r2SCAN gives a (110) slab of Ir₇La in Fm3̄m an adsorption energy of H2O by r2SCAN of -1.02 eV, an adsorption energy of NH3 by r2SCAN of -1.03 eV and an adsorption energy of H2O less that of NH3 by r2SCAN of 0.012 eV.
r2SCAN gives Ir₅NiSc₂B₂ in P4/mbm an energy of formation of -0.75 eV/atom.
r2SCAN predicts that a (001) slab of SnCdCu₂Te₂S₂ in Fmm2 (remark: on the second side of (001), nearest to Cu and S) has a barrier to splitting gaseous H2 in r2SCAN of 1.504 eV, an energy of H2's fragments side by side in r2SCAN of 1.44 eV and a transition-state energy for splitting H2 in r2SCAN of 1.50 eV.
r2SCAN gives Al₂Cu₄La in I4/mmm an energy of formation of -0.32 eV/atom.
a Pourbaix diagram (r2SCAN+rVV10, with tabulated energies of ions and oxides) gives W₂CdCaO₈ in I4̄ (pH: 7) a driving force to decompose in water at pH 7 and 1.23 V of 0.03 eV per atom, a share of its atoms other than O and H that dissolve or leave as gas at pH 7 and 1.23 V of 50 % and a volume of the solids with oxygen that it turns into at pH 7 and 1.23 V, over its own of 0.5.
r2SCAN gives a (100) slab of AlFe₁₀B₃ in Fm3̄m a surface energy of 2.54 J/m2.
r2SCAN predicts that a (310) slab of bct Pa has a work function of 3.35 eV.
r2SCAN gives a (010) slab of La₁₂Y₁₁BiO₄₈ in Cm a surface energy of 1.13 J/m2.
r2SCAN+U gives a (101̄2̄) slab of Cr₈Y₇LaTe₈O₄₈ in P1̄ (remark: may be polar) a surface energy of 1.33 J/m2.
r2SCAN gives Mg₂Tl₃F₇ in I4/mmm a net moment of 0.00 μB/atom.
r2SCAN gives a (201̄) slab of Mo₂Ba₃O₈ in C2/c an ionization energy of 2.85 eV.
r2SCAN predicts that Hf₄N in Cmce has an energy of formation of -0.84 eV/atom.
r2SCAN+rVV10 predicts that the (101) surface of AgGe2Te3 in Immm has a work function of 4.85 eV.
r2SCAN+rVV10 gives In₃Hg₂Ag₃Te₈ in P4̄ an energy of formation of -0.28 eV/atom.
r2SCAN predicts that PbBe₃₅C₃₆N₇₂ in I4̄2m has a net moment of 0.00 μB/atom.
r2SCAN gives Ga₂RuSc in P2₁/m a bulk modulus of 127 GPa.